Calculated properties

hexagonal Ba1 Si2 (P6/mmm, No. 191); r2SCAN; atomic volume 25.0 Å^3/atom [experiment: volume = 26.87 Å³/atom (diffraction)]
trigonal Al1 In4 N6 Sc1 (P3m1, No. 156), under 15 GPa; PBEsol (remark: without LO-TO splitting); top zone-centre optical mode 814 cm⁻¹
orthorhombic Co1 Mn1 Ni6 (Pmm2, No. 25); LDA (remark: doubtful: it includes the strain energy of another functional's geometry); formation energy per atom 0.01 eV/atom
LiNi5O5F (P4/mmm); PBE+U; calculated gap between occupied and unoccupied bands at the sampled k-points (may overestimate the band gap, reported as 0 below 0.1 eV) 3.25 eV
hexagonal ordered Hg0.5Zn0.5S (P6_3mc, No. 186); MACE-MPA-0+D3(BJ) (machine-learned potential); minimum optical phonon frequency ω_min at the Γ point (imaginary modes negative) 26.65 cm⁻¹
trigonal Co1 Ni1 Pt2 (P3m1, No. 156), (0001) biaxial strain, ε = -1.5%; PBEsol; unit-cell parameter a 2.624 Å; c-axis lattice parameter 8.629 Å; mass density 16.39 g/cm^3; nearest-neighbor distance averaged over all atoms 2.510 Å; minimum first-shell coordination distance d_min of Pt 2.605 Å; maximum distance from Pt to its first-shell neighbors 2.914 Å
trigonal ordered GaTe0.25Se0.75 (P3m1, No. 156); HSE06 (remark: doubtful: it includes the strain energy of another functional's geometry); energy measured from that of the P-3m1 ordering with an unlike-pair fraction of 17% -0.238 meV atom⁻¹
tetragonal Ni1 Pt6 Si1 (P4/mmm, No. 123); PBE (remark: doubtful); max. atomic spin moment m_s 0.524 μB
Cu2Pt3 (P-3m1); PBE; ρ_0λ along c 6.708 10⁻¹⁶ Ω m²
Ti8C5 (R-3m), +0.75% uniaxial strain along [0001]; PET-OMAD-S (machine-learned potential); atomic volume 12.1 Å^3/atom
tetragonal Al2 Ba1 Hf1 O6 (P4/mmm, No. 123); PBE; formation energy per atom -2.81 eV/atom
SrTiO3 (P63/mmc), +2.4% biaxial strain in the (0001) plane; PBE; average electron effective mass 0.67 m0 [experiment: SrTiO3 (phase not stated): electron mass = 5.1 m_e (7.5e+19 carriers per cm³, 4.2 K, density-of-states, all ellipsoids, n-type hydrogen-reduced, magnetic susceptibility)]
orthorhombic Ta3 W2 (Fmmm, No. 69), [100] axis strained uniaxially by -3%; PBEsol; density of states within about 0.2 eV of the Fermi energy 0.811 states/eV per atom; strain energy 12.69 meV atom⁻¹; uniaxial stress σ (positive in tension) -7.821 GPa
monoclinic Al8 S1 Se5 Te2 (Pm, No. 6); PBE+D3(BJ); formation energy per atom -0.57 eV/atom
Sb2Ga2PAs3 (Pm); r2SCAN; calculated energy gap 1.00 eV
orthorhombic Cd1 Ge1 O4 Zn1 (Imma, No. 74), (010) biaxial strain, ε = +1.5%; PBEsol; atomic volume 11.7 Å^3/atom